Formula, Space group, Case, Functional, Result, observed
Mg5S3SeTe, Imm2, +4.5% shear strain between [100] and [010], DFT (r2SCAN), ε(0) 6.7, -
niobium gallium carbide MAX phase, P6₃/mmc, -1.5% isotropic strain within the (0001) plane, MACE-MPA-0 (machine-learned potential), atomic volume 14.6 Å³ per atom, -
Ir-Mg-Al compound Ir₂MgAl, P4/mmm, -, DFT (r2SCAN), atomic volume 14.0 Å³ per atom, -
In₂GaAl₂Sb₅ (indium gallium aluminum antimonide), R3m, under 2 GPa, HSE12, calculated smallest valence-to-conduction band gap at the same k-point 0.943 eV, -
MgHg₅Se₄Te₂, P3m1, -, PET-OMat-S (machine-learned potential), atomic volume 32.2 Å³ per atom, -
Pt-Au-Zn compound Pt₃AuZn₄, P4/mmm, -, DFT (r2SCAN), atomic volume 14.5 Å³ per atom, -
SrCa₄CdSe₆ (strontium calcium cadmium selenide), C2/m, -, r²SCAN0, calculated smallest valence-to-conduction band gap at the same k-point 3.949 eV, -
Mg2CdZn2Se5, I-4m2, -, DFT (r2SCAN), calculated band gap 2.13 eV, -
cadmium selenide (CdSe), P4₂/mnm, -, WC, atomic volume 30.0 Å³ per atom, CdSe (P63mc): volume = 28.05 Å³/atom (diffraction)
ordered Sn₀.₅Ge₀.₅O₂, I-4m2, +1% isotropic strain within the (001) plane, hybrid DFT (HSE06), calculated smallest valence-to-conduction band gap at the same k-point 3.723 eV, -
SrMoF6, I4/m, -1% uniaxial strain along [110], DFT-PBEsol, atomic volume 20.3 Å³ per atom, -
Ba-Pd-Ag-Ga compound BaPdAgGa, R3m, -, DFT (r2SCAN), electrical resistivity at 300 K 25.8 micro-ohm cm, -